In experiments on Ag2MoO4 (Fd-3m), the optical gap is 3.38 eV (the highest of five samples, the lowest being 3.30 eV, at an unstated temperature, by diffuse reflectance, on a powder). Within r2SCAN+DMFT at 600 K, paramagnetic, silver orthomolybdate (Fd-3m, no. 227) (r²SCAN-relaxed geometry) is found to have a computed band-gap energy of 2.20 eV. In the lab, BiO(IO3) (Pca21) shows an optical gap of 3.13 eV (orthorhombic, powder, 298 K, indirect, UV-vis diffuse reflectance). bismuthyl iodate (Pca2_1, no. 29) was studied in PBE0, where its computed band-gap energy equals 4.52 eV.